First-principles data

[HISS] ZnMgCaSi2 in I-4m2, tetragonal: calculated electronic band gap = 0.00 eV
[PBEsol+D3] AuGaClBr3 in P1: calculated electronic band gap = 2.33 eV
[HSE06@PBE] AlGa2As3 in I-4m2, tetragonal, +1.2% biaxial strain parallel to (001): calculated electronic band gap = 1.43 eV
[HSE06] Al8P4As3Sb in P3m1, trigonal: calculated electronic band gap = 0.94 eV
[HSE06] In4Al3Sb7 in R3m, R3m order with 43% unlike pairs: calculated electronic band gap = 1.01 eV
[PBEsol+D3] Al2Au2SeS3 in C2, monoclinic: calculated electronic band gap = 1.65 eV
[r2SCAN] Cu4PtRh3 in P2/m, monoclinic: calculated electronic band gap = 0.00 eV
[PBEsol+D3(BJ)] CuAg3S2 in I41/a, tetragonal: calculated electronic band gap = 1.05 eV [experiment: CuAg3S2 (I41/amd): optical gap = 1.05 eV (at room temperature, by diffuse reflectance, on a powder)]
[HISS] Ag3K3SbAs in R3m, rhombohedral, 6 GPa: calculated electronic band gap = 1.55 eV
[rSCAN] ZnSnPb2Se4 in P4/mmm, tetragonal: calculated electronic band gap = 0.00 eV
[r2SCAN] Cr3Fe2Pt in P3m1 (remark: doubtful): calculated electronic band gap = 0.00 eV
[r2SCAN] GaLuB2O6 in R-3, rhombohedral: calculated electronic band gap = 5.60 eV